{"formula": "Ti6FeSb2", "sg": "P-62m", "xc": "DFT (r2SCAN)", "iron site moment [μ_B]": 1.50}
{"formula": "NaCe2Br6", "sg": "P-31m", "xc": "r2SCAN+U", "cerium site moment [μ_B]": 1.36}
{"formula": "CuMn2CrO6", "sg": "P1", "xc": "r2SCAN+U", "copper site moment [μ_B]": -0.65, "chromium site moment [μ_B]": 2.32}
{"formula": "AmMo2Si2C", "sg": "P4/mmm", "xc": "DFT (r2SCAN)", "americium site moment [μ_B]": 5.99, "molybdenum site moment [μ_B]": -0.10, "silicon site moment [μ_B]": -0.03}
{"formula": "Rb3Pa2PuO9", "sg": "P-3m1", "xc": "DFT (r2SCAN)", "plutonium site moment [μ_B]": 2.85}
{"formula": "Mo3FePtN", "sg": "P213", "xc": "DFT (r2SCAN)", "molybdenum site moment [μ_B]": -0.06, "iron site moment [μ_B]": 2.95, "platinum site moment [μ_B]": 0.09}
{"formula": "Na2Cu(NO3)4", "sg": "P2_1/c", "xc": "r2SCAN+U", "copper site moment [μ_B]": 0.69}
{"formula": "CuPt3O6", "sg": "Cmmm", "xc": "DFT (r2SCAN)", "copper site moment [μ_B]": 0.58}
{"formula": "Cr4VTe8", "sg": "P-3m1", "xc": "r2SCAN+rVV10", "vanadium site moment [μ_B]": 2.00}
{"formula": "LiVP2O7", "sg": "P2_1", "xc": "r2SCAN+U", "vanadium site moment [μ_B]": 1.55}
{"formula": "LaFe2AmO6", "sg": "Pmn2_1", "xc": "r2SCAN+U", "americium site moment [μ_B]": 5.43}
{"formula": "Co2NiIr2", "sg": "P-1", "xc": "DFT (r2SCAN)", "nickel site moment [μ_B]": 0.78}
{"formula": "Ba3Zn", "sg": "Pnma", "xc": "DFT (r2SCAN)", "zinc site moment [μ_B]": 0.13}
{"formula": "Co3Ni2Pd2", "sg": "C2/m", "xc": "DFT (r2SCAN)", "nickel site moment [μ_B]": 0.86, "palladium site moment [μ_B]": 0.22}
{"formula": "Sc2HfSi2", "sg": "P4/mbm", "xc": "DFT (r2SCAN)", "scandium site moment [μ_B]": 0.05, "hafnium site moment [μ_B]": 0.12}
{"formula": "Na16Ba6N", "sg": "Im-3m", "xc": "DFT (r2SCAN)", "barium site moment [μ_B]": 0.06}
{"formula": "CdUBr6", "sg": "C2/m", "xc": "r2SCAN+rVV10", "uranium site moment [μ_B]": 1.95}
{"formula": "Fe3RhO", "sg": "Pm-3m", "xc": "DFT (r2SCAN)", "iron site moment [μ_B]": 2.83, "rhodium site moment [μ_B]": 0.90, "oxygen site moment [μ_B]": 0.09}
{"formula": "NaLi2NpCl6", "sg": "R3", "xc": "DFT (r2SCAN)", "neptunium site moment [μ_B]": 3.69}
{"formula": "Mn2FeSi", "sg": "F-43m", "xc": "DFT (r2SCAN)", "iron site moment [μ_B]": 1.11}
{"formula": "K2LiGdCl6", "sg": "Fm-3m", "xc": "r2SCAN+rVV10", "gadolinium site moment [μ_B]": 6.93}
{"formula": "RbKMnF6", "sg": "F-43m", "xc": "r2SCAN+U", "manganese site moment [μ_B]": 2.50}
{"formula": "C15 NpFe2", "sg": "Fd-3m", "xc": "DFT (r2SCAN)", "neptunium site moment [μ_B]": -3.91, "iron site moment [μ_B]": 2.50, "experiment": "ordered moment = 0.87 μB (polycrystal, for Np, Mössbauer hyperfine field), ordered moment = 1.35 μB (for Fe)"}
{"formula": "Cs3Tl2NpF9", "sg": "P-3m1", "xc": "r2SCAN+U", "neptunium site moment [μ_B]": 2.57}